AgCuAl4 in #166 by GGA-PBEsol -> volume 17 Å³ per atom
Ba2MgAu in #156 by HSE (remark: doubtful) -> mean Fermi velocity 2.940 10⁵ m/s
Zr4Ni4AlGaSb2 in I-4 by RS-DDH -> calculated band gap 0.7 eV
CdZn3S4 in #160, P = 6 GPa by WC -> calculated smallest direct gap 1.601 eV [experiment: Cd0.25Zn0.75S (alloy, P63mc): band gap 3.2 eV (film, optical absorption)]